Within r2SCAN meta-GGA, a neutral cadmium monovacancy in CdAl3PbAs5 (R3m, rhombohedral) is found to have a vacancy-induced Δμ_tot of 0.00 μB.
Within G0W0 with spin-orbit coupling, HfZrSi2O8 (I-4m2, tetragonal) is found to have a calculated Eg of 7.5 eV.
NaAg2Mg2Ga3S8 (Pc, monoclinic) was studied in HSE06 hybrid DFT, where its magnetization M equals 0.0 μB per atom.
Within r2SCAN meta-GGA, Sr9Lu3ScGa2O18 (P-3) is found to have an average volume per atom of 14 A^3/atom.
CuCo7As16O48 (C2/m, monoclinic) was studied in HSE06 hybrid DFT, where its density ρ equals 5.69 g/cm3 and its E_compound − E_competing phases equals 1 meV per atom.
Within r2SCAN meta-GGA, BaCe(O2)3 (Pm-3, cubic) is found to have an E_f of -2.2 eV/atom.
IrAsSe (Pca21) was studied in r²SCAN+rVV10, where its average volume per atom equals 18 A^3/atom.
Within r2SCAN meta-GGA, Sc3Se3S (I4_132, cubic) is found to have an average volume per atom of 22 A^3/atom.
Within r2SCAN meta-GGA, Mn3FeCo4Sb2 (R-3m) is found to have a magnetization M of 1.5 μB per atom.
aluminum fluoride (Cmmm, orthorhombic) was studied in r2SCAN meta-GGA, where its K0 equals 88 GPa. Measurements on AlF3 (R-3c) find a bulk modulus of 53.06 GPa (powder, 295 K, diamond-anvil X-ray diffraction).
K2CuNbO3Te (P4/nmm, tetragonal) was studied in r2SCAN meta-GGA, where its E_f equals -1.9 eV/atom.
Cd3SeS2 (Immm) was studied in r2SCAN meta-GGA, where its shear modulus equals 37 GPa and its modulus of elasticity equals 95 GPa.